Crystal & Symmetry & System & expt. & Theory & Remark & Result \\
\hline
Co1 Ru3 & #44 & uniaxial strain ε = +3% along [010] & - & PBEsol & - & a 2.638 angstrom; cell parameter along the b axis 8.565 angstrom; lattice parameter c 4.517 angstrom; density 11.79 g/cc; average nearest-neighbour interatomic distance 2.601 angstrom; shortest bond length from Co to its first coordination sphere 2.597 angstrom \\
Ru2 Ta1 Ti1 & #123 & shear strain of +3% between the [100] and [001] directions & - & PET-MAD-S 1.6 (machine-learned potential) & - & strain-induced change in total energy 3.756 meV atom⁻¹; shearing stress (τ) 2.594 GPa \\
B1 N1 & #216 & uniaxial strain ε = -3% along [111] & unstrained B1 N1 (F-43m): volume = 5.91 Å³/atom (diffraction) & PBE+D4 & - & average volume per atom 5.7 Å^3/atom \\
O3 Y2 & #114 & biaxially strained by +2.4% in the (110) plane & - & r2SCAN & - & strain-induced change in total energy 7.461 meV atom⁻¹; average in-plane stress (tensile positive) 2.988 GPa \\
cubic GeTe & - & - & a = 6 Å (cubic rock-salt), density = 6.19 g/cm³ (β, cubic) & r2SCAN & - & a 5.960 angstrom; density 6.283 g/cc; average nearest-neighbour interatomic distance 2.980 angstrom \\
C1 Ge3 Si3 Sn1 & #25 & - & - & GFN1-xTB (tight binding) & - & shear sound speed (polycrystalline) 2.935 km/s; Debye temperature from elastic constants 359.4 K \\
S4 Si1 Zr1 & #65 & - & - & LDA & - & density of states within about 0.2 eV of the Fermi energy 0.152 states/eV per atom \\
Bi1 Br3 Cu1 Rb4 & #187 & - & - & PBE & - & density 3.229 g/cc; average nearest-neighbour interatomic distance 3.339 angstrom; a 10.30 angstrom; lattice parameter c 4.781 angstrom; mean distance d$_{avg}$ of the 2 nearest atoms from the Bi site 2.390 angstrom \\
tetragonal BaO$_{2}$ & - & uniaxial strain ε = -1% along [100] & - & PET-OMat-S (machine-learned potential) & - & strain-induced change in total energy 0.521 meV atom⁻¹; stress along the uniaxial loading direction (positive for tension) -0.963 GPa \\
Co5 Ru1 & #10 & uniaxial strain ε = +0.5% along [010] & - & PBE & - & density of states within about 0.2 eV of the Fermi energy 1.413 states/eV per atom; near-E$_{F}$ spin polarization -44.07 %; largest atomic spin magnetic moment 1.742 Bohr magnetons; strain-induced change in total energy 0.245 meV atom⁻¹; stress along the uniaxial loading direction (positive for tension) 1.332 GPa \\
Sr2TiRuO6 & P4/mbm & +2% biaxial strain in the (001) plane & - & SevenNet-l3i5 (machine-learned potential) & - & strain-induced change in total energy 8.157 meV atom⁻¹; average in-plane stress (tensile positive) 5.249 GPa \\
KCr3O8 & C2/m & -1% uniaxial strain along [001] & - & PBEsol & - & net spin moment 0.25 μB per atom \\
MoSSe & P-6m2 & -2.25% biaxial strain in the (0001) plane & MoSSe (P3m1): optical gap = 1.78 eV (film, 1 layer, 0 K, photoluminescence of the neutral exciton) & HSE06 & - & computed VBM–CBM gap 1.34 eV \\
Pb3S2Se & P3m1 & - & - & PBE & - & CBM effective mass 0.43 m0 \\
baddeleyite-type TiO$_{2}$ & - & biaxially strained by -1.5% in the (010) plane & - & PBEsol & - & strain-induced change in total energy 4.643 meV atom⁻¹; average in-plane stress (tensile positive) -4.569 GPa \\
Ba1 Eu1 Hf1 O6 Ti1 & #216 & biaxially strained by -2% in the (001) plane & - & r2SCAN & - & largest atomic spin magnetic moment 6.510 Bohr magnetons \\
trigonal LiNbO$_{3}$ & - & uniaxial strain ε = -1% along [11$\bar{2}$0] & - & PET-OMAD-S (machine-learned potential) & - & strain-induced change in total energy 0.610 meV atom⁻¹; stress along the uniaxial loading direction (positive for tension) -1.789 GPa \\
As1 Ga1 In1 Sb1 & #160 & uniaxial strain ε = -0.75% along [11$\bar{2}$0] & - & PBEsol & - & strain-induced change in total energy 0.351 meV atom⁻¹; stress along the uniaxial loading direction (positive for tension) -0.556 GPa \\
2H-AlN & - & - & band gap = 6.2 eV (2H, direct) & GW (G0W0 from PBE) & - & computed VBM–CBM gap 5.65 eV \\
C2 Si1 W1 & #156 & +2.25% biaxial (0001) strain at constant perpendicular cell length & - & PBE & - & computed VBM–CBM gap 0.00 eV \\
In1 O6 Pb2 Sb1 & #123 & - & - & PET-MAD-S 1.6 (machine-learned potential) & without LO-TO splitting & maximum zone-center phonon frequency (no LO-TO splitting) 735 cm-1 \\
Al1 Ga1 O3 & #8 & biaxially strained by +3% in the (100) plane & - & BLYP+D3(BJ) & - & orientationally averaged effective hole mass (harmonic average) 3.617 m0 \\
Cd2 Mg1 S4 Zn1 & #6 & biaxially strained by +1.2% in the (001) plane & - & LDA & - & CBM effective mass 0.16 m0 \\
CoCuAl2 & P4/mmm & at 8 GPa & - & PBE & - & net spin moment 0.10 μB per atom \\